Calculated properties

Crystal, Space group, System, measured, Theory, Remark, Result
Gd2H4S, "R-3m, No. 166", "temperature: 300, mass of: H, mass: 16.0", -, "Boltzmann equation in the hybrid HSE06, with H's mass set to 16", without scattering by spins, "average lattice thermal conductivity at 300 K from the Boltzmann transport equation (HSE06, mass of one element changed) 5.91 W m⁻¹ K⁻¹; κ_L along the highest-κ_L direction with one element's mass modified (BTE, HSE06, 300 K) 6.23 W m⁻¹ K⁻¹; lowest directional κ_L at 300 K from the HSE06 phonon Boltzmann transport equation with one element's mass modified 5.29 W m⁻¹ K⁻¹; HSE06 BTE anisotropy factor of κ_lat (max/min over directions) at T = 300 K with the mass of one atomic species changed 1.18; directionally averaged lattice thermal conductivity of the isotopically pure crystal at 300 K from the Boltzmann transport equation using HSE06, with an altered atomic mass for one element 5.97 W m⁻¹ K⁻¹; κ_lat(300 K) along the a axis from the BTE with HSE06 force constants and mass substitution on one element 6.23 W m⁻¹ K⁻¹"
Lu2EuO4, "Pnma, No. 62", -, -, r²SCAN, -, shear modulus 76 GPa; elastic modulus 192 GPa
zinc-blende GaP, -, -, -, r²SCAN, -, "max. principal κ_L (300 K, BTE, r2SCAN) 102.30 W m⁻¹ K⁻¹"
MoF3, "R-3c, No. 167", -, "ordered moment 3 μB (distorted ReO3 type, for Mo)", r2SCAN+U, -, maximum on-site magnetic moment 1.75 μ_B; net magnetization 0.00 T; E(lowest non-FM order) − E(FM) -12 meV per magnetic atom
SnPtS, "P213, No. 198", -, -, "an optimally tuned hybrid (PBE-based, with a spin-orbit correction)", -, calculated band gap indirectness (E_dir − E_g) from the optimally tuned hybrid 0.31 eV
Rh2SrB2, "Fddd, No. 70", -, -, r²SCAN, -, net spin moment 0.00 Bohr magnetons per atom
Li5F2, "R-3m, No. 166", -, -, r2SCAN+rVV10, -, D_calc 1.35 g/cc; atomisation energy per atom 3.17 eV per atom; electronic density of states at the Fermi level N(E_F) 0.164 per eV per atom
AgIn3As2Se2, P-4m2, -, -, r²SCAN, -, volume per atom 28.3 Å³ per atom
InGeSe, "R-3m, No. 166", -, -, HSE, -, calculated E_g (direct) 0.75 eV; calculated E_g^SOC 0.72 eV
ZnInGeAs3, Cm, -, -, "Meep, on r2SCAN", -, extinction ratio of the wire-grid polariser at a wavelength of 365 nm 34.9 dB; WGP transmittance at 365 nm 61 %
Ga2Si2O7, "C2/c, No. 15", element: O, -, harmonic phonons in HSE06 (as a correction to r2SCAN's), -, "minimum Γ-point optical mode frequency with the HSE06 hybrid functional (imaginary modes negative) 125 1/cm; ω_max(Γ) (HSE06, no LO-TO splitting) 1121 1/cm; HSE06 frequency of the lowest cell-doubling zone-boundary mode (imaginary modes shown as negative) 77 1/cm; HSE06 most negative phonon frequency (0 if no imaginary modes) 0 1/cm; HSE06 maximum phonon frequency ω_max 1164 1/cm; average phonon frequency (HSE06) 489 1/cm"
Sn2CdAs2, "R-3m, No. 166", -, -, "r2SCAN+rVV10, for the best-conducting or the mean polarisation", above a zero of ε1 at 0.67 eV that is too damped to count, lowest plasmon excitation energy (polarization-averaged or polarized along the best-conducting direction) 14.49 eV
TaTi4C4, "C2/m, No. 12", -, -, r²SCAN, -, formation energy from the elements -0.95 eV per atom
TiCrSbO6, "P-421m, No. 113", -, -, r2SCAN+U, -, formation energy from the elements -2.42 eV per atom
CoPd, Cmcm, -, -, r²SCAN, -, volume per atom 13.1 Å³ per atom
scheelite ZrGeO4, -, -, bulk modulus 238 GPa (high-pressure angle-dispersive powder X-ray diffraction), "r2SCAN, Reuss's bound at 300 K", -, bulk modulus in the Reuss approximation at T = 300 K from the r2SCAN meta-GGA 217.0 GPa
InScO3, "R-3, No. 148", -, -, DD-RSH-CAM with spin-orbit coupling, -, calculated lowest direct band-to-band transition energy minus band gap in DD-RSH-CAM 0.21 eV
Zr3Sc5N8, "R-3m, No. 166", -, -, r²SCAN, -, "minimum over directions of the phonon-limited resistivity ρ at 300 K (r2SCAN, with SOC correction if any) 11.73 uOhm cm; weight resistivity due to phonon scattering (T = 300 K) 64.3 μΩ cm g/cm³"
ilmenite-type LiAsO3, -, -, -, Boltzmann equation in the hybrid HSE06, -, "wave-like tunneling fraction of κ_L at 300 K from the Boltzmann transport equation with HSE06 2.00 %; anisotropy factor κ_lat(max)/κ_lat(min) at T = 300 K from the BTE with the HSE06 hybrid functional 5.10; lattice thermal conductivity along the least conductive direction at 300 K (BTE, HSE06) 5.94 W m⁻¹ K⁻¹; average phonon linewidth-to-frequency ratio at 300 K from the Boltzmann transport equation with HSE06 1.50 %; directionally averaged HSE06 κ_L at 300 K 22.19 W m⁻¹ K⁻¹"
Rb2SbB3O8, "P21/c, No. 14", -, -, "r2SCANh, of the electrons alone, at long wavelengths", -, linear birefringence 0.055; refractive index 1.630
Sc3AsS2, P-3m1, -, -, r²SCAN, -, formation energy from the elements -1.95 eV per atom
GaAlSe3, Cc, -, -, r²SCAN, -, "r2SCAN-BTE κ_l ∥ a at 300 K 6.31 W m⁻¹ K⁻¹; phonon thermal conductivity along b at 300 K from r²SCAN Boltzmann transport calculations 5.15 W m⁻¹ K⁻¹; phonon thermal conductivity along the c axis at 300 K from r2SCAN Boltzmann transport calculations 7.14 W m⁻¹ K⁻¹; phonon mean free path at 50% cumulative lattice thermal conductivity at 300 K (BTE, r2SCAN) 95.3 nm; average LTC at 300 K excluding isotope scattering, from r2SCAN Boltzmann transport calculations 6.25 W m⁻¹ K⁻¹; proportion of heat-carrying phonon scattering due to four-phonon interactions in an r2SCAN BTE calculation at 300 K 8.8 %"
NaCu4O9P2Cl, "P21/c, No. 14", -, -, r2SCAN+U, -, D_calc 4.10 g/cc; formation energy ΔE_cp relative to the most competing phases -5 meV/atom
HfZr3C2, P-3m1, -, -, "r2SCAN, from the Fermi surface", -, average Drude plasma frequency 2.79 eV
Sc4SbTe4, C2/m, -, -, "Meep, on r2SCAN+rVV10", -, extinction ratio of the wire-grid polariser at a wavelength of 193 nm 22.7 dB; WGP transmittance at 193 nm 28 %
Bi3YS6, "R-3, No. 148", -, -, r2SCAN+rVV10, -, formation energy from the elements -0.87 eV per atom
SnPdPr, "P-62m, No. 189", -, -, r²SCAN, -, λ_ep⟨(ħω)²⟩ with the r²SCAN functional 28 meV²; r2SCAN logarithmically averaged phonon energy ħω_log 10.8 meV
Nb2Sr3O8, "R-3, No. 148", -, -, r2SCAN+rVV10, -, formation energy from the elements -3.19 eV per atom
MoZrN, "P4/nmm, No. 129", -, -, GGA-PBEsol, -, shear modulus 145 GPa; elastic modulus 368 GPa
YTe5, Cmcm, -, -, r2SCAN+D4, -, D_calc 5.51 g/cc; formation energy ΔE_cp relative to the most competing phases 91 meV/atom; electronic density of states at the Fermi level N(E_F) 0.27 per eV per atom
YNi7O12, Im-3, -, -, r²SCAN, -, volume per atom 9.1 Å³ per atom
Ac2GeO5, Pnma, -, -, r²SCAN, -, calculated E_g 4.13 eV